Computed values

Formula & Space group & Case & Theory & Remark & Result & observed \\
\hline
UIrSi3 & I4mm & Pt substituting for Ir, 1 in 5 & rVV10 & - & density of states within about 0.4 eV of the Fermi level 1.004 states/eV per atom; spin polarisation near the Fermi level 61.95 %; net spin moment of the cell 12.21 μB; largest spin moment on one atom 2.179 μB & - \\
cubic Ti$_2$WNi & Fm$\bar{3}$m & Ni$_{W}^{×}$ center, 32-atom cell & r2SCAN meta-GGA & - & mean outward shift of the defect site's first shell of neighbours -0.020 Å; largest shift of a host atom 0.020 Å & - \\
trigonal Ba$_2$NiF$_6$ & P$\bar{3}$m1 & - & HSE06 hybrid DFT & - & energy of formation -3.5 eV per atom & - \\
WP & P-6m2 & - & DFT (PBEsol) & - & lattice constant a 3.213 Å; lattice constant c 3.194 Å; density 12.49 g/cm³; mean distance to the nearest neighbour 2.448 Å; mean distance from P to its 6 nearest neighbours 2.448 Å & WP (MnP type, Pnma): density = 12.06 g/cm³ (direct density measurement) \\
monoclinic LiSc$_2$RuO$_6$ & P2$_1$/c & - & PBEsol+DMFT & not the ground state & largest lasting moment of a d shell in the paramagnet 2.346 μB; largest instantaneous moment of a d shell 2.663 μB & - \\
cubic TiRuRhAl (110) surface & F$\bar{4}$3m & 8.5 Å film & WC & doubtful: it includes the strain energy of another functional's geometry & surface energy 2.6 J/m² & - \\
monoclinic Mg$_2$GaAl$_2$ (001) surface & P2/m & 13.8 Å film & DFT (PBEsol) & - & density of states within about 0.2 eV of the Fermi level 0.540 states/eV per atom & - \\
WRh3 & Pmmn & - & HISS & - & computed band gap 0.0 eV & - \\
Ga3Al5N8 & Pm & Sc substituting for Al (site 3 of 4), 1 in 10 & HSEsol & - & computed widest gap near the Fermi level 4.514 eV; computed gap between filled and empty levels 4.514 eV & - \\
Ti$_2$MoAl & - & slab model of the (110) surface, about 14 Å thick & DFT (PBEsol) & - & computed band gap 0.0 eV & - \\
cubic V$_2$W & Fd$\bar{3}$m & Mn$_{V}$ center, 1 in 16 & HSE06 hybrid DFT & - & density of states within about 0.4 eV of the Fermi level 0.486 states/eV per atom & - \\
triclinic CuZn$_3$InS$_5$ & P1 & Ga$_{Zn}$ center (site 6 of 6), 1 in 12 & r2SCAN meta-GGA & - & computed widest gap near the Fermi level 1.138 eV; computed gap between filled and empty levels 0.000 eV & - \\
tetragonal V$_4$WRu (101) surface & P4/mmm & 11.3 Å film & DFT (PBEsol) & - & computed band gap 0.0 eV & - \\
La2Pt3AuAl4 & P-4m2 & neutral Au vacancy, 40-atom cell & r2SCAN meta-GGA & - & density of states within about 0.4 eV of the Fermi level 0.641 states/eV per atom & - \\
rhombohedral Ba$_2$AuO$_2$I & R$\bar{3}$m & V$_{Au}^{×}$ center, 24-atom cell & r2SCAN meta-GGA & - & mean outward shift of the defect site's first shell of neighbours 0.188 Å; largest shift of a host atom 0.188 Å & - \\
AgBS2 & P21 & (001) surface, 14.2 Å film & r2SCAN meta-GGA & doubtful: this method may have relaxed the cell to another structure than the given one & electron affinity 3.7 eV & - \\
tetragonal Ga$_2$Te$_5$ & I4/m & W$_{Te}$ center (4-fold site), 1 in 20 & HSE06 hybrid DFT & - & computed widest gap near the Fermi level 1.308 eV; computed gap between filled and empty levels 1.308 eV; net spin moment of the cell 4 μB; largest spin moment on one atom 2.967 μB & Ga2Te5 (I4/m): smallest direct gap = 1.36 eV (film, optical absorption corrected for scattering) \\
rhombohedral Ga$_3$B$_2$NP$_4$ (11$\bar{2}$0) surface & R3m & 5.2 Å film & r2SCAN meta-GGA & doubtful: the gap is so narrow that the bands may be crossed or inverted & computed band gap 0.1 eV & - \\
Al5PSb4 & Imm2 & - & r2SCAN meta-GGA & - & lattice constant a 4.268 Å; lattice constant b 21.35 Å; lattice constant c 6.022 Å & - \\
triclinic Mg$_{11}$AuZn$_2$Ga$_2$ & P1 & middle pair & HSE06 hybrid DFT & - & density of states within about 0.4 eV of the Fermi level 0.322 states/eV per atom & - \\
trigonal ScHfN (11$\bar{2}$0) surface & P3m1 & 6.4 Å film & DFT (PBEsol) & - & density of states within about 0.2 eV of the Fermi level 0.905 states/eV per atom & - \\
cubic Fe$_{11}$Si$_5$ & Pm$\bar{3}$m & Bi$_{Si}$ center (site 3 of 3), 10% Bi & DFT (PBEsol) & - & density of states within about 0.4 eV of the Fermi level 0.807 states/eV per atom; spin polarisation near the Fermi level 32.24 %; net spin moment of the cell 25.84 μB; largest spin moment on one atom 2.643 μB & - \\
Tl2HgGeBr6 & R3 & Pb substituting for Tl (site 1 of 2), 1 in 6 & DFT-LDA & doubtful & net spin moment of the cell 0.048 μB; largest spin moment on one atom 0.013 μB & - \\
tetragonal VW$_7$ & P4/mmm & H$_{i}^{×}$ center, 32-atom cell & DFT (PBEsol) & - & density of states within about 0.4 eV of the Fermi level 0.426 states/eV per atom & - \\
tetragonal BaLaTe$_2$ & P4/mmm & Ba$_{La}^{×}$ center, 32-atom cell & v2-sregTM & - & density of states within about 0.4 eV of the Fermi level 0.495 states/eV per atom & - \\
tetragonal La$_2$Os$_4$Ga$_3$CuC$_2$ & I4mm & - & PET-MAD-S 1.6 (machine-learned potential) & - & bulk modulus 139 GPa & - \\
InAl5N3As3 & Cm & Se substituting for As (site 2 of 3), 1 in 9 & r2SCAN meta-GGA & - & lattice constant a 13.27 Å; lattice constant b 3.623 Å; lattice constant c 8.632 Å; mean distance from the doped site to its 4 nearest neighbours 2.478 Å; change in volume per atom 0.420 % & - \\
Cu10Sn5Te13I2 & P1 & close pair & DFT-LDA & doubtful: the average over energy may be far from the value at the Fermi level itself, and can even change the other way & density of states within about 0.4 eV of the Fermi level 0.345 states/eV per atom & - \\
β-GaSe & P6$_3$/mmc & Nb$_{Se}$ center, 1 in 16 & rVV10 & - & net spin moment of the cell 1 μB; largest spin moment on one atom 0.721 μB & - \\
tetragonal BaAg$_2$InSe$_4$ (100) surface & I$\bar{4}$2m & 7.2 Å film & r²SCAN+D3(BJ)-ATM+SOC & - & work function 5.9 eV & - \\
RbNdS2 & R-3m & (11-20) surface, 4.1 Å film & HSE06 hybrid DFT & - & largest spin moment on one atom 2.845 μB & - \\
hexagonal SrCuP (11$\bar{2}$0) surface & P$\bar{6}$m2 & 6.1 Å film & r2SCAN meta-GGA & - & surface energy 1.0 J/m² & - \\